{"formula": "yttrium orthoaluminate", "sg": "R-3c", "case": "+0.5% strain applied along the [0001] axis", "xc": "GGA-PBE", "computed band gap [eV]": 5.08}
{"formula": "KIn2CP", "sg": "P4mm", "case": "biaxially strained by -1.5% in the (110) plane", "xc": "PBEsol+SOC", "computed band gap [eV]": 0.00}
{"formula": "MgZn3S4", "sg": "Cm", "xc": "GGA-PBE", "computed band gap [eV]": 2.26, "expt.": "Zn0.75Mg0.25S (alloy, P63mc): band gap = 3.95 eV (film, 300 K, optical transmission)"}
{"formula": "Ge2SbGaTe5", "sg": "P3m1", "case": "P3m1 configuration, 10% heteroatomic pairs", "xc": "rVV10", "computed band gap [eV]": 0.00}
{"formula": "TlInV2O6", "sg": "R-3", "case": "R-3 configuration, 0% heteroatomic pairs", "xc": "GGA-PBEsol", "computed band gap [eV]": 1.32}
{"formula": "HfSnSe2Te2", "case": "sheet, +0.5% biaxial strain in its plane", "xc": "GGA-PBE", "computed band gap [eV]": 0.00}
{"formula": "Sc2O2Te", "sg": "I4/mmm", "xc": "PBE0", "computed band gap [eV]": 1.26}
{"formula": "potassium phosphide", "sg": "P6_3/mmc", "case": "strained +5.4% in shear between [1-100] and [0001]", "xc": "PBE0", "computed band gap [eV]": 1.53}
{"formula": "TiSi", "sg": "Cmmm", "case": "+1% uniaxial strain along [001]", "xc": "GGA-PBEsol", "computed band gap [eV]": 0.00, "expt.": "unstrained TiSi (Pnma): band gap = 0 eV (metallic, no gap)"}
{"formula": "Bi2CoAlO6", "sg": "R3", "xc": "GGA-PBEsol", "computed band gap [eV]": 0.71}
{"formula": "MgSnN2", "sg": "P3m1", "xc": "HSEsol", "computed band gap [eV]": 0.54, "expt.": "MgSnN2 (alloy, Fm-3m): band gap = 2.3 eV"}
{"formula": "strontium hafnate", "sg": "P4/mbm", "case": "biaxially strained by -3% in the (110) plane", "xc": "GGA-PBEsol", "computed band gap [eV]": 3.55, "expt.": "unstrained SrHfO3 (cubic perovskite, Pm-3m): band gap = 6.1 eV"}
{"formula": "YTlO3", "sg": "R32", "xc": "HSEsol", "computed band gap [eV]": 2.13}
{"formula": "Au7Ag", "sg": "Pmmm", "case": "+1.5% strain applied along the [001] axis", "xc": "GGA-PBE", "computed band gap [eV]": 0.00}
{"formula": "perovskite sodium zinc fluoride", "case": "+3% biaxial strain in (001), no Poisson relaxation", "xc": "HSE06@PBE", "computed band gap [eV]": 6.17}
{"formula": "BAlAsSb", "sg": "P3m1", "xc": "HSEsol", "computed band gap [eV]": 0.00}